compound	symmetry	case	functional	bulk modulus B [GPa]	observed
trigonal Li7Pd2As3	No. 156	-	DFT (r2SCAN)	64	-
orthorhombic TiCoP	No. 62	-	DFT (r2SCAN)	226	-
SrB6O4N4	C2	-	DFT (r2SCAN)	90	-
hexagonal CaGa2	No. 194	-	DFT (r2SCAN)	55	-
tetragonal V5ZnB4	No. 83	-	DFT (PBE)	235	-
Li2Os2B	P63/mmc	-	DFT (r2SCAN)	96	-
tetragonal Na4OI2	No. 139	-	DFT (r2SCAN)	24	bulk modulus 52 GPa (tetragonal)
ErNi4P2	P42/mnm	-	DFT (r2SCAN)	187	-
tetragonal KGdPd6	No. 123	-	DFT (r2SCAN)	98	-
rhombohedral PbSnSe2	No. 166	-	DFT (r2SCAN)	52	-
cubic Nb3Te	No. 223	-	DFT (r2SCAN)	176	-
tetragonal Lu2CoGa8	No. 123	-	DFT (r2SCAN)	90	-
orthorhombic MoRePt2	No. 25	-	DFT (r2SCAN)	322	-
monoclinic BaAl2O(BO3)2	No. 5	ISPIN = 1	DFT (r2SCAN)	42	-
cubic EuIn	No. 221	-	DFT (r2SCAN)	37	-
hexagonal LuAuAl	No. 187	ISPIN = 1	DFT (r2SCAN)	103	-
MnRhSb	F-43m	-	DFT (r2SCAN)	121	-
tetragonal HoOBr	No. 129	-	r2SCAN+rVV10	43	-
zinc blende MnSe	No. 216	-	r2SCAN+rVV10	54	-
rhombohedral Tl2Hf(BO3)2	No. 166	-	r2SCAN+rVV10	69	-
tetragonal CuPN2	No. 122	-	r2SCAN+rVV10	228	-
LiAlSiO4	Imma	-	DFT (r2SCAN)	207	-
SrB4O7	Fmm2	-	DFT (r2SCAN)	164	-
monoclinic CmAu2Ge2	No. 11	-	DFT (r2SCAN)	100	-
orthorhombic CsI2Br	No. 62	-	r2SCAN+rVV10	12	-
beta-As2Te3	-	-	r2SCAN+rVV10	34	bulk modulus 37 GPa (295 K, synchrotron powder XRD in a diamond anvil cell)
hexagonal ScHf2B6	No. 194	-	DFT (r2SCAN)	237	-
tetragonal LaZrSb	No. 129	-	r2SCAN+rVV10	76	-
orthorhombic Li2BeSiO4	No. 31	-	DFT (r2SCAN)	119	-
EuMg2Sb2	P-3m1	-	DFT (r2SCAN)	42	-
hexagonal Ni2Si	No. 189	ISPIN = 1	DFT (r2SCAN)	216	Ni2Si (orthorhombic Pbnm, Pnma): bulk modulus 147 GPa (x-ray diffraction)
Mn2F5	P-1	-	r2SCAN+U	68	-